Computed values

(010)-oriented PtNiGe2 surface (space group P21/m, monoclinic), 7.2 Å thick layer by DFT (PBEsol) => WF 4.75 eV
Hf2ZrTiS8 (space group P2/m, monoclinic), 2D sheet, 3-layer slab by r2SCAN+rVV10 => computed band-gap energy 0.90 eV
HfSeTe (space group P3m1, trigonal), 2D sheet, 1 monolayer by PBE+D3(BJ) => WF 4.76 eV
cesium triiodide (CsI3) (space group Pnma, orthorhombic), (001) surface, 5.0 Å thick layer by DFT (PBE) => electron affinity χ 3.97 eV
Si16Ge15S (space group R3m, rhombohedral) by GFN1-xTB (tight binding) => computed widest band gap in the vicinity of the Fermi level 0.602 eV, computed ε(lowest unoccupied) − ε(highest occupied) 0.602 eV
SiGe2P4 (space group P21/m, monoclinic) by optB86b-vdW (remark: doubtful: it includes the strain energy of another functional's geometry) => alloy formation enthalpy from the P63/m parent compounds Si3P4 and Ge3P4 6.624 meV atom⁻¹
GeSb2Se2Te2 (space group R3m, rhombohedral), neutral Li in an interstitial position, 28 atoms per supercell, pure elements as reference by rev-vdW-DF2 => defect formation energy -0.96 eV
InGaO3 (space group R3c, rhombohedral), substitutional Hf on the In site, 1/8 substitution by DFT-LDA => unit cell dimension a 5.237 angstrom, lattice constant c 13.72 angstrom, mean dopant–neighbour distance over the 6 closest atoms 2.086 angstrom, ΔV/V (per-atom volumes) 1.113 %
β1-NiZn (space group P4/mmm, tetragonal) by PET-OMat-S (machine-learned potential) => V/N 12.0 A^3/atom; vs measured: volume = 12.19 Å³/atom (diffraction)
platinum tetrafluoride (PtF4) (space group Fdd2, orthorhombic), (100) surface, 7.0 Å thick layer by PET-OMat-S+D3(BJ) (machine-learned potential) => surface energy γ 0.91 J m⁻²
(100)-oriented ordered In0.5Ga0.5As surface (space group C2, monoclinic), 21.1 Å thick layer by DFT (PBE) => surface energy γ 0.49 J m⁻²
cubic spinel zinc gallate, neutral vacant O site, 28 atoms per supercell, pure elements as reference by DFT (PBEsol) => defect formation energy 4.98 eV
(0001)-oriented WSiGe surface (space group P3212, trigonal), 6.7 Å thick layer by DFT (PBEsol) => WF 4.43 eV
ZnTe (space group P63mc), (10-10) surface, 8.7 Å film by DFT (PBEsol) => computed band-gap energy 0.51 eV; vs measured: bulk ZnTe (cubic, F-43m): band gap = 2.2 eV (298 K)
CeHgO3 (space group R32), neutral Hg vacancy, 30-atom cell by revPBE (remark: doubtful: the moment doesn't fit the electron count, so bands are partly filled on this k-mesh) => total spin magnetic moment of the cell 1.33 Bohr magnetons, largest local magnetic moment (spin contribution) 0.160 Bohr magnetons
rhombohedral molybdenum diselenide, 2D sheet, 2-layer slab by rVV10 => energy of cleavage 0.47 J m⁻²
BST50 (BaSrTi2O6) (space group I4mm, tetragonal), substitutional N on the O site (site 2 of 2), dopant: N, 16.7% by DFT (PBEsol) => unit cell dimension a 5.566 angstrom, lattice constant c 7.989 angstrom, mean dopant–neighbour distance over the 2 closest atoms 2.015 angstrom, ΔV/V (per-atom volumes) 1.276 %
LiSrTiH6 (space group F-43m, cubic), neutral vacant Li site, supercell of 36 atoms by DFT (PBEsol) => mean outward relaxation of the nearest neighbours around the defect 0.027 angstrom, maximum atomic displacement in the host lattice 0.149 angstrom
PtTe (space group R-3m, rhombohedral) by DFT (PBEsol) => unit cell dimension a 3.962 angstrom, lattice constant c 19.83 angstrom, density 11.93 g/cm³, average distance from each atom to its closest neighbor 2.597 angstrom, closest atom–atom distance 2.597 angstrom; vs measured: a = 3.958, c = 19.819 Å (295 K, powder X-ray diffraction)
(100)-oriented ordered Hf0.5Ti0.5O2 surface (space group C2/m, monoclinic), 10.3 Å thick layer by DFT (PBE) => electron affinity χ 3.68 eV
PbBr2, sheet by DFT (PBE) => ionisation energy 7.00 eV
YNbMo4 (space group F-43m, cubic), neutral Y on the Nb site, 24 atoms per supercell, pure elements as reference by PET-OMat-S (machine-learned potential) => defect formation energy 0.33 eV
Mo6PtAl (space group Pm-3, cubic), neutral vacant Mo site, 32 atoms per supercell, pure elements as reference by DFT (PBEsol) => defect formation energy 3.21 eV
HfZrO4 (space group I41/a) by DFT (PBEsol) (remark: doubtful) => orientationally averaged effective hole mass (harmonic average) 1.613 m_e